Calculated properties

Crystal  Space group  System  expt.  Functional  Remark  Result
AlB$_2$N$_3$  Imm2  external pressure of 10 GPa  -  DFT-HSE06  -  calculated smallest direct gap 4.820 eV
HgAlSeI  P3m1  on the lattice of HgAlTeI  -  DD-RSH-CAM  -  calculated smallest direct gap 2.166 eV
cubic Cl$_3$CsYb  -  -  -  DFT-HSE06  -  calculated smallest direct gap 3.167 eV
ordered Mg$_{0.5}$Hg$_{0.5}$GeAs$_{1.5}$P$_{0.5}$  P1  -  -  DFT-HSE06  -  calculated smallest direct gap 0.920 eV; hole mass (harmonic mean over directions) 0.161 m_e
Li6S2Se  I4/mmm  +1.5% biaxial strain in the (001) plane, other dimensions held  -  MN12-SX  -  calculated smallest direct gap 4.199 eV
AlGa$_3$N$_3$Sb  Cm  -1.2% (001) biaxial strain  -  DFT-HSE06  doubtful  calculated smallest direct gap 0.520 eV
In3AlP3Sb  R3m  -  -  MN15-L  -  calculated smallest direct gap 0.785 eV
GaSiTe$_3$  C2/m  -  -  r2SCAN+rVV10  -  calculated smallest direct gap 0.493 eV
B5P3Sb2  R3m  -  -  DFT-HSE06  -  calculated smallest direct gap 1.897 eV
SnGe2N4  Imma  +1.5% biaxial strain in the (010) plane, other dimensions held  -  DFT-r2SCAN  -  calculated smallest direct gap 0.992 eV
InAl2N3  Cc  on the lattice of GaAl2N3  -  HISS  -  calculated smallest direct gap 4.808 eV
calcium molybdate  P2/c  -  CaMoO4 (I41/a): band gap = 3.87 eV (powder, optical band gap)  r2SCAN+D3(BJ)-ATM  -  calculated smallest direct gap 3.309 eV